DFT results

Q: What does PBE+D3(BJ) give for defect chalcopyrite mercury thiogallate (I-4) (-1% uniaxial strain along [001])?
A: The harmonic mean of the directional hole effective masses is 0.400 m_0.

Q: What does LAK give for GeSe4Ti (Cmmm)?
A: The ΔEf is -0.4 eV/atom.

In experiments on Ba2BiO6Ta (R-3), the band gap is 3.2 eV (film, 40 nm, optical absorption).
Q: What does B3LYP+D3(BJ)-ATM give for rhombohedral Ba2BiO6Ta (+0.8% biaxial strain in the (0001) plane)?
A: The calculated bandgap energy is 4.0 eV.

Q: What does LDA (VWN) give for Ag (Im-3m) (remark: doubtful: it includes the strain energy of another functional's geometry)?
A: The relative total energy (R-3m phase taken as zero) is 31.78 meV/atom.

Task: estimate the GGA-PBE result for GeSiSn2 (P-4m2) (-0.5% uniaxial strain along [110]).
Answer: calculated bandgap energy 0.0 eV

Q: What does r2SCANh give for tetragonal lead titanate (+1% biaxial strain in the (001) plane)?
A: The calculated direct band gap is 4.014 eV.

Task: estimate the MACE-MPA-0 (machine-learned potential) result for Pb5STe4 (I4/mmm) (-1% biaxial strain in the (001) plane).
Answer: ΔE vs. the undeformed cell 2.114 meV/atom and mean in-plane stress (negative in compression) -1.032 GPa

Task: estimate the GFN1-xTB (tight binding) result for C5HfSi4 (I-4m2) (remark: doubtful: the cell is unstable against strain in DFT).
Answer: shear modulus (VRH average) 58.11 GPa, modulus of elasticity (Hill average) 156.8 GPa, elastic stiffness c11 351.5 GPa, elastic stiffness c12 58.72 GPa, elastic stiffness c13 122.4 GPa and elastic stiffness c33 256.2 GPa